Computed values

compound  space group  system  experiment  theory  calculated band-gap energy [eV]
KLiTe  P4/nmm  +1.5% biaxial strain in the (001) plane  -  GGA-PBEsol  2.5
rosiaite (PbSb$_{2}$O$_{6}$)  -  (10-10) in-plane biaxial strain of +1.6%  PbSb2O6 (P-31m): optical gap = 3.54 eV (taking the edge as indirect, at an unstated temperature, by diffuse reflectance, on a powder)  GGA-PBEsol  2.0
rhombohedral InGaN$_{2}$  R-3m  -  In0.5Ga0.5N (alloy, wurtzite, P63mc): band gap = 1.75 eV (film, 295 K, optical absorption)  GW (G₀W₀@PBEsol)  1.2
rhombohedral AlGa$_{5}$As$_{6}$  R3  -  -  r2SCAN+rVV10  1.1